DFT results

According to PBEsol+D3, In3GaSe3S (space group P3m1) (at 4 GPa) has a volume of 24.4 Å3/atom.
According to r2SCAN, O5TaV (space group P2/m) has a volume of 11.4 Å3/atom. In the lab, O5TaV (Pnma) shows a volume of 16.19 Å³/atom (diffraction).
At the CHGNet 0.3.0 (machine-learned potential) level, tin (space group Immm) (1 GPa) shows a volume of 27.4 Å3/atom. As measured, Sn (I41/amd) at ambient pressure has a volume of 27.06 Å³/atom (298 K, diffraction).
According to revPBE, Ni (space group Im-3m) has a volume of 11.2 Å3/atom. Experiment gives Ni (Fm-3m) a volume of 10.94 Å³/atom (293 K, diffraction).